| Compound | Space group | System | experiment | Functional | Remark | Result |
|---|---|---|---|---|---|---|
| AlRuMg | No. 47 | - | - | HSE06 hybrid DFT | - | electronic DOS in a window of about ±0.2 eV centered on the Fermi energy 0.244 states/eV per atom; spin polarisation near the Fermi level 10.17 %; Hill-averaged shear modulus GH 56.62 GPa; Hill Young's modulus EH 143.9 GPa; largest on-site spin moment 0.438 μ_B; Poisson's ratio from the Hill-averaged bulk and shear moduli 0.271 |
| ScSb3SeTe5 | No. 6 | - | - | DFT-LDA | - | formation energy per atom -0.44 eV atom⁻¹ |
| TaRhNiMn | I-4m2 | - | - | r2SCAN+rVV10 | not the ground state | electronic DOS in a window of about ±0.2 eV centered on the Fermi energy 0.651 states/eV per atom; mean Fermi speed 3.590 10⁵ m/s; spin polarisation near the Fermi level -40.68 %; largest on-site spin moment 3.622 μ_B |
| Co3Ba2S5 | No. 65 | - | - | r2SCAN meta-GGA | not the ground state; doubtful | magnetic moment 0.61 μ_B/atom |
| Sc2CaO4 | No. 227 | - | - | r2SCAN meta-GGA | - | lowest optical-branch frequency at the BZ center (negative for an imaginary mode) 158.0 cm-1; ⟨ε∞⟩ 3.781; long-wavelength refractive index n∞ averaged over polarisation directions 1.945; extraordinary minus ordinary refractive index 0.000 |
| InZrHf2C | No. 123 | lattice parameters set to Hf2TiInC values | - | r2SCAN meta-GGA | - | lowest optical-branch frequency at the BZ center (negative for an imaginary mode) 132.5 cm-1 |
| MnCuGdGe2 | No. 119 | - | - | MVS | - | magnetic moment 2.18 μ_B/atom |
| PtAu2Zn | P4/mmm | - | - | GGA-PBEsol | - | compression modulus 190 GPa |
| AlB2-type ZrB2 | - | (10-10) biaxial strain, ε = -0.5% | unstrained ZrB2 (P6/mmm): volume = 10.18 Å³/atom (diffraction) | MACE-MPA-0 (machine-learned potential) | - | V/N 10.4 Å^3/atom |
| BaSrZnGa | R3m | - | - | HSE06 hybrid DFT | - | calculated energy gap 0.00 eV |
| SrAlF6 | Fm-3m | - | - | WC | - | lowest optical-branch frequency at the BZ center (negative for an imaginary mode) 19.42 cm-1 |
| Fe2MnMo3W3Nb3 | No. 44 | - | - | PBEsol+DMFT | - | largest long-lived d-shell local moment in the paramagnetic state 1.029 μ_B; highest instantaneous on-site magnetic moment of the d electrons 2.012 μ_B; m*/m_band 1.816 |
| AlWNbTi | No. 139 | - | - | r2SCAN meta-GGA | - | mass per unit volume 8.854 g/cc; ⟨dNN⟩ 2.765 Å; unit-cell edge length a 4.640 Å; c-axis length 12.25 Å; average distance between Ti and its 14 nearest neighbours 2.964 Å; average distance between Nb and its 14 nearest neighbours 2.963 Å |
| NdCsO2 | No. 166 | at a pressure of 8 GPa | - | r2SCAN meta-GGA | - | magnetic moment 0.75 μ_B/atom |
| IrRuNbMg | No. 216 | - | - | DFT-LDA | - | formation energy per atom -0.42 eV atom⁻¹ |
| Hg3Mg3Se2S4 | No. 8 | - | - | r2SCAN+SOC | - | conduction-band effective mass 0.16 m₀ |
| Mg2Zn3Se3Te2 | R3m | - | - | r2SCAN meta-GGA | - | hole conductivity effective mass (directional harmonic mean) 0.389 m₀ |
| AlPd3Pt4 | No. 139 | - | - | HSE06 hybrid DFT | - | V/N 14.7 Å^3/atom |
| PdLiRbF6 | No. 149 | - | - | GGA-PBEsol | doubtful | hole conductivity effective mass (directional harmonic mean) 6.434 m₀ |
| GaInSe2Te | No. 8 | - | - | PET-OMat-S+D3(BJ) (machine-learned potential) | - | Hill-averaged shear modulus GH 12.63 GPa; Hill Young's modulus EH 32.82 GPa; Poisson's ratio from the Hill-averaged bulk and shear moduli 0.299 |
| CuMoFr2I6 | No. 225 | at a pressure of 1.5 GPa | - | PBE0 | not the ground state | magnetic moment 0.30 μ_B/atom |
| Pt4SeS3 | I-42m | - | - | r2SCAN meta-GGA | - | calculated energy gap 0.56 eV |
| Sc4As3S | No. 65 | - | - | MACE-MPA-0 (machine-learned potential) | - | V/N 20.0 Å^3/atom |
| Sn3AlC3N | No. 6 | - | - | HSE06 hybrid DFT | - | V/N 14.6 Å^3/atom |